Within HSE, Na2Pd3O4 (Immm) is found to have a mean atomic volume of 12.2 Å^3/atom. Within GGA-PBEsol, KRhS2 (R-3m) is found to have a mean atomic volume of 19.4 Å^3/atom. Within GGA-PBEsol, IrSe2 (P42/mnm) is found to have a mean atomic volume of 20.4 Å^3/atom. As measured, IrSe2 (Pnma) has a volume of 19.35 Å³/atom (diffraction). H$_{5}$NBr$_{2}$ (Imm2) (at p = 6 GPa) was studied in DFT-LDA, where its mean atomic volume equals 12.0 Å^3/atom.